Simulation summary

compound, symmetry, system, functional, remark, result, experimental value
CaPbTi2O6, P4mm, -, HSE06, -, calculated largest gap near E_F 3.296 eV; calculated E_LUMO − E_HOMO 3.296 eV, -
Br3ClPdTl2, "Amm2, no. 38", "neutral Cl-on-Tl antisite defect, simulation box of 28 atoms", DD-PBE0, -, calculated largest gap near E_F 2.096 eV; calculated E_LUMO − E_HOMO 2.096 eV, -
ordered Ga0.375Al0.625P0.875As0.125, "R3m, no. 160", "Zn-on-Ga substitution (site 1 of 3), substitution level 1/9", AK13, -, calculated largest gap near E_F 2.517 eV; calculated E_LUMO − E_HOMO 0.000 eV, -
Ga2Te5, "I4/m, no. 87", -, DD-r2SCANH, -, calculated largest gap near E_F 1.652 eV; calculated E_LUMO − E_HOMO 1.652 eV, "Ga2Te5 (I4/m): smallest direct gap 1.36 eV (film, optical absorption corrected for scattering)"
Ag3FrS2, "P-3m1, no. 164", "neutral Ag self-interstitial, simulation box of 36 atoms", HSE06, -, calculated largest gap near E_F 1.276 eV; calculated E_LUMO − E_HOMO 0.258 eV; cell spin magnetic moment 1 μ_B; highest spin moment of any atom 0.227 μ_B, -
NNbO3Zr, "P21, no. 4", "neutral vacant O site (next to 1 Nb and 2 Zr), simulation box of 24 atoms", PBEsol, -, calculated largest gap near E_F 1.956 eV; calculated E_LUMO − E_HOMO 0.219 eV, -
FSeY, "Pnma, no. 62", "neutral vacant Y site, simulation box of 24 atoms", LDA, "doubtful: the cell, or its vacuum, may be too small for this result", calculated largest gap near E_F 0.857 eV; calculated E_LUMO − E_HOMO 0.000 eV, -
O8SiSn6, "F-43m, no. 216", "Mn-on-Sn substitution, with 16.7% manganese", AM05+U, -, calculated largest gap near E_F 0.783 eV; calculated E_LUMO − E_HOMO 0.783 eV, -
BaCF2MnO3, "P63/m, no. 176", -, PBE0, -, calculated largest gap near E_F 6.249 eV; calculated E_LUMO − E_HOMO 6.249 eV; highest spin moment of any atom 4.352 μ_B, -
ordered Sc0.25Ga0.5Al0.25N, "P-4m2, no. 115", -, DD-RSH-CAM, -, calculated largest gap near E_F 3.893 eV; calculated E_LUMO − E_HOMO 3.893 eV, -
Cd2HgMg3S6, "P3m1, no. 156", "Au-on-Hg substitution, substitution level 1/4", HSE06, doubtful, calculated largest gap near E_F 1.553 eV; cell spin magnetic moment 0.000 μ_B; highest spin moment of any atom 0.000 μ_B, -
GeSi5, P63mc, "neutral Si vacancy (site 3 of 5), 48-atom cell", r2SCAN, "doubtful: the cell, or its vacuum, may be too small for this result", calculated largest gap near E_F 0.410 eV; calculated E_LUMO − E_HOMO 0.410 eV, -
ramsdellite-type O2Ti, -, "In-on-Ti substitution, substitution level 1/8", HSE06, doubtful: the cell isn't fully relaxed, calculated largest gap near E_F 2.351 eV; calculated E_LUMO − E_HOMO 1.679 eV; cell spin magnetic moment 1 μ_B; highest spin moment of any atom 0.750 μ_B, undoped O2Ti (phase not stated): band gap 3.3 eV
ordered In0.4Ga0.6P0.4Sb0.6, "Cm, no. 8", "neutral Ga-on-In antisite defect (next to 2 P and 2 Sb), simulation box of 30 atoms", TPSSh, -, calculated largest gap near E_F 0.544 eV; calculated E_LUMO − E_HOMO 0.544 eV, -
AgHg2BSe4, I-4, "Mg substituting for Ag, 1 in 4", HSE06, -, calculated largest gap near E_F 0.541 eV; calculated E_LUMO − E_HOMO 0.000 eV, -
AgAlTe4Zn2, "I-42m, no. 121", "In-on-Al substitution, substitution level 1/4", GW (G₀W₀@r2SCAN), -, calculated largest gap near E_F 1.880 eV; calculated E_LUMO − E_HOMO 1.880 eV, -